## Mn3Al2Si3O12 (space group Ia-3d)
r2SCAN+D3 results
remark: D3 may have made this false
a: 11.569 Å
experimental value: a = 11.621 Å (garnet, 298 K, X-ray diffraction)

## BiPS4 (space group Ibca)
rev-vdW-DF2 results
a: 11.023 Å
cell length b: 10.660 Å
c lattice constant: 19.458 Å
experimental value: a = 10.601, b = 11.112, c = 19.661 Å (diffraction, on the paper's own axes)

## rutile TiO2
vdW-DF2 results
a: 4.699 Å
c lattice constant: 3.010 Å
experimental value: a = 4.58 Å (rutile)

## chalcopyrite AgGaS2 (space group I-42d)
r2SCAN meta-GGA results
a: 5.753 Å
c lattice constant: 10.394 Å
experimental value: a = 5.74, c = 10.27 Å (experiment)

## red bronze KMo3O9
revPBE results
a: 16.418 Å
cell length b: 7.694 Å
c lattice constant: 6.553 Å
∠(a, c): 92.65 °

## Hg7InS6Cl5 (space group P-1)
revTPSS results
a: 7.557 Å
cell length b: 10.755 Å
c lattice constant: 13.921 Å
interaxial angle alpha: 109.80 °
∠(a, c): 106.48 °
lattice angle γ: 92.35 °

## Re4Si7 (space group Cm)
r2SCAN+rVV10 results
a: 23.103 Å
cell length b: 3.135 Å
c lattice constant: 8.277 Å
∠(a, c): 92.77 °

## demicheleite-(Cl) (BiSCl)
HSE06 hybrid DFT results
a: 7.815 Å
cell length b: 3.991 Å
c lattice constant: 10.888 Å
experimental value: a = 7.751, b = 3.995, c = 9.992 Å (diffraction, on the paper's own axes)

## 1T-ZrSe2 (space group P-3m1)
vdW-DF2 results
a: 3.917 Å
c lattice constant: 6.436 Å
experimental value: a = 3.76, c = 6.15 Å (C6 (CdI2 type), 298 K, Zr-rich, Zr excess 0.05 to 0.08)

## Cr2N (space group P-31m)
vdW-DF3-opt2 results
a: 4.751 Å
c lattice constant: 4.372 Å
experimental value: a = 4.796, c = 4.47 Å (hexagonal)

## Ir3Ge7-type Mo3Sb7
DFT (PBEsol) results
a: 9.538 Å
experimental value: a = 9.569 Å (cubic Ir3Ge7-type, 300 K, powder X-ray diffraction)

## rhombohedral CsGeCl3 (space group R3m)
r2SCAN0 results
a: 7.772 Å
c lattice constant: 9.402 Å

## LuNiSi3 (space group Cmmm)
LAK results
a: 3.894 Å
cell length b: 20.876 Å
c lattice constant: 3.903 Å

## V5Ge3 (space group I4/mcm)
PBE0 results
a: 9.695 Å
c lattice constant: 4.841 Å
experimental value: a = 9.55, c = 4.83 Å (W5Si3 type)

## YAG (Y3Al5O12)
revTPSS results
a: 12.044 Å
experimental value: a = 12.01 Å (cubic, 300 K)

## AlI3 (space group P2_1/c)
optB86b-vdW results
a: 9.565 Å
cell length b: 6.012 Å
c lattice constant: 11.863 Å
∠(a, c): 107.90 °

## Cs2ZnGe3Se8 (space group P2_12_12_1)
rVV10 results
a: 7.664 Å
cell length b: 12.451 Å
c lattice constant: 17.944 Å
experimental value: a = 7.576, b = 12.619, c = 17.654 Å (293 K, diffraction, on the paper's own axes)

## delta-CsSnI3
LAK results
a: 10.604 Å
cell length b: 4.878 Å
c lattice constant: 18.102 Å
experimental value: a = 10.35, b = 4.763, c = 17.684 Å (300 K, diffraction, on the paper's own axes)

## La2Zr2O7 (space group Fd-3m)
PBE0 results
a: 10.784 Å
experimental value: a = 10.774 Å (pyrochlore, powder XRD)

## Cs2CO3 (space group P2_1/c)
revTPSS results
a: 6.192 Å
cell length b: 10.463 Å
c lattice constant: 8.205 Å
∠(a, c): 95.05 °

## Pb2VO2(SeO3)2Cl (space group P2_1)
PBE+U results
a: 8.601 Å
cell length b: 5.367 Å
c lattice constant: 11.022 Å
∠(a, c): 112.55 °
experimental value: a = 8.333, b = 5.317, c = 10.71 Å (single crystal, 293 K, single-crystal X-ray diffraction, on the paper's own axes)

## D022 NbAl3
revPBE+D3 results
a: 3.784 Å
c lattice constant: 8.456 Å
experimental value: a = 3.832, c = 8.597 Å (D0_22, polycrystal, about 0.9 at.% Ni dissolved, X-ray diffraction)

## Ti3SiC2 (space group P6_3/mmc)
rev-vdW-DF2 results
a: 3.063 Å
c lattice constant: 17.643 Å
experimental value: a = 3.074, c = 17.68 Å (diffraction)

## SrCd2Sb2 (space group P-3m1)
optB86b-vdW results
a: 4.742 Å
c lattice constant: 7.772 Å
experimental value: a = 4.709, c = 7.822 Å (diffraction)